Within VASP (PBE+U), Ag(100)|NiO|MnO at +2% strain is found to have a work function (WF) of 2.81 eV, an E_order of 39.6 meV and a work of separation of 0.477 J/m2.
Within r2SCAN+rVV10, InSr₂O₃Cl (P4/nmm, No. 129) is found to have an atomic volume of 17.2 Å³ per atom.
Within TASK, BaY2NiO5 (P4/mbm) is found to have a calculated electronic band gap of 2.12 eV. As measured, BaY2NiO5 (Immm) has a band gap of 2.3 eV (photoemission and inverse photoemission).
Re₂B (I4/mcm, No. 140) was studied in GGA-PBE, where its calculated electronic band gap equals 0.00 eV. Measurements on Re2B (hexagonal) find a band gap of 0 eV (a metal, no gap).
A (001) slab of W₄Ta₃Zr₂Y (P4/mmm, No. 123) was studied in r²SCAN, where its surface energy σ equals 1.18 J/m2.
Within HSE, SrAs₄ (P4₁2₁2, No. 92) is found to have a calculated smallest valence-to-conduction band separation at the same k-point of 1.67 eV.
La₂CN₃Cl (Cmmm, No. 65) was studied in r²SCAN, where its atomic volume equals 18.2 Å³ per atom. Experiment gives it a volume of 18.23 Å³/atom (293 K, diffraction).
Within r2SCAN+rVV10, a (101) slab of NiHf₂ (I4/mcm, No. 140) (NSP calculation) is found to have a WF of 3.78 eV.
Within r²SCAN, CoAl3O6 (R-3) is found to have a calculated electronic band gap of 2.45 eV.
Be₃La₂Si (P6/mmm, No. 191) was studied in r²SCAN, where its maximum atomic magnetic moment μ_max equals 0.29 μB, its μ_0M_s equals 0.18 T, its magnitude of the spin polarisation P at the Fermi energy equals 17 % and its E(lowest non-FM order) − E(FM) equals 41 meV per magnetic atom.
Within GGA-PBE, a (101̄0) slab of PdBa (P6₃/mmc, No. 194) is found to have a surface energy σ of 0.49 J/m2.
a crystal of germanium grown at 900 °C with gallium impurities at a density of 10^20 cm⁻³ was studied in VASP (PBEsol with hybrid band edges), where its base-10 logarithm of the hole concentration per cm³ equals 20.00 and its μ − μ_sat equals -0.464 eV.
Si impurity in strained Ge(001) under Br (ε = −1.5%, Δμ_Br = −0.05 eV) was studied in r²SCAN, where its surface energy σ equals 0.283 J/m2, its surface-clearing potential equals -0.834 eV, its phase-boundary distance equals 0.73 eV and its E_seg equals -0.221 eV.
Within r2SCAN+rVV10, LaBiOSeS (P4/nmm) is found to have a net magnetic moment μ of 0.00 Bohr magnetons per atom.
The (100) surface of OsPS (P21/c) was studied in r²SCAN, where its valence band maximum below the vacuum level equals 5.31 eV.
Within HSE06, with the vacuum from r2SCAN+rVV10, a (100) slab of Th₃N₂S₂F₂ (I4̄m2, No. 119) is found to have an ionisation potential at the HSE06 level of 5.04 eV and an electron affinity χ calculated with HSE06 of 2.80 eV.
Within HSE, LaCu2GaSe4 (I-42m) is found to have a calculated electronic band gap of 0.86 eV.
Cd₂S₂O₇ (Pm, No. 6) was studied in r²SCAN, where its density ρ equals 4.71 g cm⁻³, its signed distance to the hull of all other phases (positive above) equals 73 meV/atom and its atomization energy per atom equals 3.97 eV/atom.
A (100) slab of ReHf (Pm3̄m, No. 221) was studied in GGA-PBE, where its surface energy σ equals 2.72 J/m2.
A (110) slab of cubic spinel In₅CuS₈ was studied in the study of adsorption in HSE06 (starting from r2SCAN+rVV10's structures), where its HSE06 adsorption energy of CO equals -0.53 eV.
Ba3Cd2Zn4O9 (Immm) was studied in r²SCAN, where its net magnetic moment μ equals 0.00 Bohr magnetons per atom.
Within r²SCAN, interstitial H in BaPd3 (R-3m) is found to have an Eb of one added H atom of 0.52 eV, a volume occupied by a single inserted H atom of 5.3 Å3 and a H-induced change in net cell magnetic moment (one atom added) of -0.55 μB.
GaInTeO₆ (P312, No. 149) was studied in r²SCAN, where its calculated smallest valence-to-conduction band separation at the same k-point equals 2.41 eV.
The (110) surface of B2 HfIr (Pm-3m) was studied in GGA-PBE, where its WF equals 4.01 eV.
Within our DFT code (PBE), the InP/GaIn₃As₄ heterostructure with a cation-first interface and −1.7% strain in GaIn₃As₄ (remark: positive if it keeps its carrier in the second material) is found to have a valence-band offset ΔEv of 0.411 eV and a ΔECB of 0.487 eV.
Within r²SCAN, GaAuMg (P6̄2m, No. 189) is found to have a net magnetic moment μ of 0.00 Bohr magnetons per atom.
Within HSE06+D3, ZnThAsN (P6₃mc, No. 186) is found to have a net magnetic moment μ of 0.00 Bohr magnetons per atom.
CsLiO (P4/nmm) was studied in HSE06+D3, where its calculated smallest valence-to-conduction band separation at the same k-point equals 4.15 eV, its density ρ equals 5.26 g cm⁻³ and its signed distance to the hull of all other phases (positive above) equals 24 meV/atom.
Within GGA-PBE, Ni₂RbSe₂ (I4/mmm, No. 139) is found to have a ΔHf of -0.51 eV/atom.
U₃Tl₁₀K₂O₁₅ (C2/m, No. 12) was studied in HSE, where its calculated smallest valence-to-conduction band separation at the same k-point equals 2.80 eV.
Within our DFT code (PBE, 216 sites), the ClV⁺ center in 3C-SiC with a side Sn atom and a back Ge atom under (+0.83, +2, −2)% strain is found to have a D value of 837.1 MHz, an isotropic hyperfine coupling of ¹³C at C1 of 77.0 MHz and an anisotropic HFCC b of ¹³C at C1 of 20.2 MHz.
Within r²SCAN, a (0001) slab of calcium magnesium nitride (P3̄m1, No. 164) is found to have a surface energy σ of 0.95 J/m2.